First-principles data

As measured, Zn3MgO4 (alloy, P63mc) has a band gap of 3.83 eV (film, optical absorption). Calculations on tetragonal Zn3MgO4 in P-4m2 (+2% biaxial strain in the (001) plane) with N12-SX yield a calculated band gap of 3.04 eV.
With PBEsol, we obtain for orthorhombic Ga3BNP3 in Amm2 an energy of formation of -0.31 eV/atom.
With PBEsol, we obtain for Cs2AgCl7 in I4/mmm a calculated smallest direct gap of 0.923 eV.
With SCAN+rVV10, we obtain for cubic MnTaRb2F6 in Fm-3m (remark: doubtful: a reported test of magnetic order or of stability may not show what is said of it) a net moment of 0.20 μB/atom.
Calculations on monoclinic HgSbP in Cm (-0.8% uniaxial strain along [010]) with rVV10 yield a lowest optical phonon at the zone centre (negative if imaginary) of 25.70 cm⁻¹.
Measurements on AlAgSe2 (I-42d) find a band gap of 2.55 eV. Calculations on chalcopyrite AlAgSe2 with B1WC yield a calculated smallest direct gap of 2.195 eV.
With r²SCAN, we obtain for monoclinic ZnAuMg in Pm a volume of 16.5 Å³/atom.
Calculations on tetragonal ZnNb2Zr2 in I4/mmm with r²SCAN yield a phonon-limited resistivity at 300 K of 47.6 μΩ cm.
With r²SCAN, we obtain for LaAu2Ga2 in I4/mmm a density of 10.69 g/cm³, a mean distance to the nearest neighbour of 2.719 Å, a lattice constant a of 4.530 Å, a lattice constant c of 10.18 Å and a mean distance from the Au site to its 4 nearest neighbours of 2.614 Å.
Calculations on rhombohedral Ir3Ca2As in R-3m with PBEsol yield a density of states within about 0.2 eV of the Fermi level of 0.526 states/eV per atom, a shear modulus (Hill average) of 63.60 GPa, a Young's modulus (Hill average) of 168.2 GPa, an elastic constant C11 of 275.9 GPa, an elastic constant C12 of 107.5 GPa and an elastic constant C13 of 99.61 GPa.
Calculations on NbVW in I4mm with HSE06 yield a lowest optical phonon at the zone centre (negative if imaginary) of 175.8 cm⁻¹.
Calculations on rhombohedral Ga7P5As2 in R3m with PBEsol (remark: doubtful) yield a mean electronic relative permittivity of 11.41, a mean lattice thermal conductivity at 300 K of 34.25 W/(m K), a lattice thermal conductivity across the c axis at 300 K of 38.73 W/(m K), a lattice thermal conductivity along the c axis at 300 K of 25.29 W/(m K), a mean lattice thermal conductivity at 300 K with a single isotope of each element of 35.62 W/(m K) and a long-wavelength refractive index (mean over directions) of 3.378.